Simulation summary

GeMnP2 (I-42d), based on the r2SCAN crystal structure
functional: G0W0@r2SCAN
calculated Eg (direct): 1.95 eV

orpiment (As2S3), r2SCAN+rVV10 optimized structure
functional: B3LYP
remark: it relaxed far from the starting structure
calculated Eg (direct): 3.37 eV
measured: As2S3 (phase not stated): smallest direct gap 2.8 eV (single crystal, absorption)

monoclinic NaS2Sb, based on the r2SCAN crystal structure
functional: DD-RSH-CAM with spin-orbit coupling
calculated Eg (direct): 1.77 eV
measured: NaS2Sb (alloy, Fm-3m): smallest direct gap 2.0 eV (film, optical absorption)

Bi2Ga4O9 (Pbam)
functional: r2SCAN0
calculated Eg (direct): 5.40 eV
measured: band gap 2.75 eV (powder)

1T-ZrS2 (P-3m1)
functional: DFT-HSE06
calculated Eg (direct): 2.60 eV

marcasite-type OsP2, based on the r2SCAN crystal structure
functional: G0W0@r2SCAN
calculated Eg (direct): 1.23 eV

CuLa3O2S3 (Pnma)
functional: PBE0
calculated Eg (direct): 2.56 eV

BaZnP2O7 (P-1)
functional: DFT (LDA)
calculated Eg (direct): 4.74 eV

wurtz-stannite AgCd2GaS4, based on the r2SCAN crystal structure
functional: an optimally tuned hybrid with spin-orbit coupling
calculated Eg (direct): 2.66 eV
measured: optical gap 2.15 eV (orthorhombic, 300 K)

Ba3Dy2P4S16 (Pbcn), based on the r2SCAN crystal structure
functional: G0W0@r2SCAN
remark: 4f levels left out
calculated Eg (direct): 4.15 eV

orthorhombic FeLaO3 (Pnma)
functional: PBE+U
calculated Eg (direct): 2.10 eV

Fe2O9Se3 (P63/m)
functional: PBE+D3
remark: D3 may have made this false
calculated Eg (direct): 1.16 eV

CsCu2I3 (Cmcm), on the r2SCAN+rVV10 structure
functional: DD-RSH-CAM with spin-orbit coupling
calculated Eg (direct): 4.46 eV

Bi7F11O5 (C2), based on the r2SCAN crystal structure
functional: r2SCANh
calculated Eg (direct): 5.27 eV
measured: band gap 4.05 eV (UV-vis diffuse reflectance)

RbY(TeO3)2 (Pnma)
functional: HSE06+D3
calculated Eg (direct): 4.13 eV

cubic Co3O4
functional: HSE06+D3
remark: D3 may have made this false
calculated Eg (direct): 3.54 eV

rutile CoF2
functional: revPBE+D3
remark: D3 may have made this false
calculated Eg (direct): 0.76 eV

chalcopyrite CuGaTe2, r2SCAN+rVV10 optimized structure
functional: HSE06 with spin-orbit coupling
calculated Eg (direct): 1.14 eV
measured: band gap 1.23 eV (chalcopyrite)

La2O2Te (I4/mmm), based on the r2SCAN crystal structure
functional: DD-RSH-CAM with spin-orbit coupling
calculated Eg (direct): 3.07 eV

H2O4PRb (I-42d)
functional: AM05
calculated Eg (direct): 5.63 eV

B4Li2O7 (I41cd)
functional: HSEsol
calculated Eg (direct): 7.68 eV
measured: optical gap 7.3 eV (absorption edge)

B12Ga3IK3S12Sm (P6322), based on the r2SCAN crystal structure
functional: CAM-B3LYP
remark: 4f levels left out
calculated Eg (direct): 6.40 eV
measured: optical gap 2.35 eV (diffuse reflectance)

Tl4Ta2S11 (P-1), on the r2SCAN+rVV10 structure
functional: CAM-B3LYP
calculated Eg (direct): 4.90 eV

fluorite-type SrCl2 (Fm-3m)
functional: optB88-vdW
calculated Eg (direct): 5.39 eV
measured: band gap 7.5 eV